Q: What does MACE-MPA-0 (machine-learned potential) give for Ag4In2SnSb (space group Pmm2) (at 4.5 GPa)?
A: The average volume per atom is 20.9 Å3/atom.

Task: estimate the DFT-PBE result for tetragonal SrTiO3 (space group #99).
Answer: average volume per atom 12.3 Å3/atom
When SrTiO3 (Pm-3m) is measured, the volume is 11.85 Å³/atom (diffraction).

Task: estimate the SevenNet-l3i5 (machine-learned potential) result for orthorhombic ordered Mg0.75Zn0.25F2 (space group #65).
Answer: average volume per atom 11.5 Å3/atom

Q: What does PET-MAD-S 1.6 (machine-learned potential) give for monoclinic HfTiSi2O8 (space group #6) ((001)-plane biaxial strain: -2%)?
A: The average volume per atom is 9.4 Å3/atom.

Q: What does DFT (LDA) give for cubic PdPt3 (space group #221)?
A: The average volume per atom is 14.6 Å3/atom.

Q: What does DFT (LDA) give for rhombohedral ordered In1.5Ga0.5O3 (space group #146) ((0001)-plane biaxial strain: +2%)?
A: The average volume per atom is 11.7 Å3/atom.

Task: estimate the PET-OMAD-S (machine-learned potential) result for Tl2InSbS4 (space group P-42m).
Answer: average volume per atom 26.9 Å3/atom

Task: estimate the DFT-PBE result for tetragonal LiAg3Cl2Br2 (space group #99) (+1% strain applied along the [100] axis).
Answer: average volume per atom 23.0 Å3/atom